| Compound | Symmetry | System | Method | Remark | Result | experiment |
|---|---|---|---|---|---|---|
| tetragonal Li2CdSiSe4 | I-4 | [100] axis strained uniaxially by -0.8% | DFT (PBEsol) | - | energy relative to the unstrained structure 0.128 meV atom⁻¹; axial stress under uniaxial loading (tensile positive) -0.213 GPa | - |
| tetragonal BaMgAsBr | P4/nmm | - | DFT-LDA | doubtful | static dielectric constant κ 16 | - |
| monoclinic Ca4PAsBr2 | P2/m | - | r2SCAN meta-GGA | - | lowest Γ-point phonon frequency excluding acoustic modes (imaginary reported as negative) 64.38 cm^-1; average ε∞ 5.187; mean long-wavelength refractive index 2.277 | - |
| orthorhombic SiO2 | C2221 | 4 GPa | SCAN | - | theoretical band gap Eg 6.5 eV | SiO2 (amorphous, fused silica) at ambient pressure: band gap 9.0 eV (298 K) |
| w-AlN | - | [0001] axis strained uniaxially by +0.5% | DD-r²SCANH | - | theoretical band gap Eg 6.7 eV | unstrained AlN (2H, P63mc): band gap 6.2 eV (300 K) |
| InPd | P63/mmc | - | WC | - | density of states within about 0.2 eV of the Fermi energy 0.350 states/eV per atom; average electron speed at the Fermi level 9.284 10⁵ m/s | - |
| rhombohedral Ga2B2P3Sb | R3m | - | DFT-LDA | - | volume per atom 17 A^3/atom | - |
| SiGe | Imm2 | at 0.5 GPa | r2SCAN meta-GGA | - | unit-cell parameter a 3.911 Å; b-axis lattice constant 6.762 Å; c-axis lattice parameter 6.770 Å; density ρ 3.736 g/cm3; average nearest-neighbour interatomic distance 2.374 Å; shortest Si–X distance (X in the first shell) 2.365 Å | - |
| tetragonal CdCo3O4 | P-4m2 | - | PET-OMat-S (machine-learned potential) | not the ground state | volume per atom 13 A^3/atom | - |
| V3SnC2 | P63/mmc | - | HSE06 hybrid DFT | - | theoretical band gap Eg 0.0 eV | - |
| tetragonal LiAlI4 | I-4 | -1.5% isotropic strain within the (100) plane | HSE06 hybrid DFT | - | volume per atom 43 A^3/atom | - |
| tetragonal BaZnSi3 | I-4m2 | - | DFT-LDA | - | E_f -0.3 eV atom⁻¹ | - |
| Sr2OsH6 | Fm-3m | - | HISS | - | volume per atom 12 A^3/atom | - |
| tetragonal MnFe2Rh | I4/mmm | - | MACE-MPA-0 (machine-learned potential) | - | elastic constant C44 106.0 GPa; Poisson's ratio (Hill) 0.258; polycrystalline longitudinal elastic wave velocity vl 5.218 km/s; polycrystalline transverse sound velocity 2.981 km/s; elastic-constant Debye temperature TD 424.2 K | - |
| hexagonal HfZrCGe | P-6m2 | - | HSE06 hybrid DFT | - | density of states within about 0.2 eV of the Fermi energy 0.264 states/eV per atom | - |
| SrLaAg2Si2 | P-3m1 | - | r²SCAN+SOC | - | density of states within about 0.2 eV of the Fermi energy 0.416 states/eV per atom | - |
| tetragonal Ta2W2Co | I4/mmm | - | r2SCAN meta-GGA | not the ground state | density of states within about 0.2 eV of the Fermi energy 0.477 states/eV per atom; DOS spin polarization near EF 43.02 %; maximum site-projected spin moment 1.697 Bohr magnetons | - |
| tetragonal Ti3Zn2Sn | P4/mmm | - | HSEsol | - | theoretical band gap Eg 0.0 eV | - |
| Hf3Mo2Pd | P4/mmm | on the lattice of Nb3Mo2Pd | revTPSS | - | density of states within about 0.2 eV of the Fermi energy 0.873 states/eV per atom | - |
| monoclinic Sc2GaN3 | C2/m | - | BEEF-vdW | - | volume per atom 11 A^3/atom | - |
| rhombohedral ScGaO3 | R-3c | - | MACE-MPA-0+D3(BJ) (machine-learned potential) | - | volume per atom 10 A^3/atom | - |
| Ga3Al2P2As3 | R3m | - | HSE06 hybrid DFT | doubtful: it includes the strain energy of another functional's geometry | E_f -0.6 eV atom⁻¹ | - |
| tetragonal ordered AgNiAs0.5P0.5 | P4mm | fixed Rh2Ni2AsP cell | DFT-LDA | - | density of states within about 0.2 eV of the Fermi energy 0.617 states/eV per atom | - |
| cubic RbKNaAs | F-43m | - | SCAN+rVV10 | - | volume per atom 29 A^3/atom | - |
| tetragonal Ir3In2Al | P4/mmm | - | AM05 | doubtful: it includes the strain energy of another functional's geometry | E_f -0.3 eV atom⁻¹ | - |
| wolframite-type MgWO4 | P2/c | -0.8% biaxial strain in the (001) plane | DFT (PBEsol) | - | theoretical minimum direct band gap 3.482 eV | unstrained MgWO4 (wolframite, monoclinic, P2/c): band gap 4.06 eV |
| triclinic Ca2TlInBr5Cl | P1 | - | DFT (PBEsol) | - | static dielectric constant κ 12 | - |
| monoclinic Ti3S2O4 | C2/m | - | HSE06+D3(BJ) | doubtful: the cell and its end members may not have kept one structure | energy relative to the composition-weighted average of TiS2 and TiO2 in their P-3m1 forms 30.98 meV atom⁻¹ | - |
| rhombohedral Sc2SnS4 | R-3m | - | rVV10 | - | E_f -1.0 eV atom⁻¹ | - |
| Ga4PAs2Bi | Amm2 | - | DFT (PBEsol) | - | E_f -0.2 eV atom⁻¹ | - |
| monoclinic AgNCO | P21/m | -4.5% [100] uniaxial strain, lateral dimensions fixed | r²SCAN+D3(BJ)-ATM | - | theoretical band gap Eg 3.4 eV | - |
| trigonal TiCrSi3C5 | P3m1 | - | r2SCAN meta-GGA | - | density ρ 3.653 g/cm3; average nearest-neighbour interatomic distance 1.909 Å; unit-cell parameter a 3.139 Å; c-axis lattice parameter 13.01 Å; average Cr-site bond length (4 nearest neighbors) 1.948 Å | - |